DFT results

* Cr2O3 (R-3c), -1.5% uniaxial strain along [0001]: PBEsol maximum local spin moment 2.529 Bohr magnetons, strain energy 1.266 meV per atom, uniaxial tensile stress (negative in compression) -2.748 GPa; vs measured: unstrained Cr2O3 (corundum, R-3c): ordered moment = 2.76 μB (for Cr, extrapolated to 0 K)
* Al₄PN₃ (P4̄3m): PET-OMAD-S (machine-learned potential) shear modulus (VRH average) 71.84 GPa, Young's modulus (Voigt–Reuss–Hill average) 187.1 GPa, C11 216.7 GPa, C12 128.1 GPa, C44 99.37 GPa, Poisson's ratio from the Hill-averaged bulk and shear moduli 0.302
* SnS (Pnma): r2SCAN (remark: doubtful: it relaxed to a cell whose proportions differ from the given one's by over 8%) incompressibility 26 GPa; vs measured: bulk modulus = 36.6 GPa (synchrotron powder XRD under pressure)
* TiGeO₄ (Cmmm): HSE06 calculated electronic band gap 2.81 eV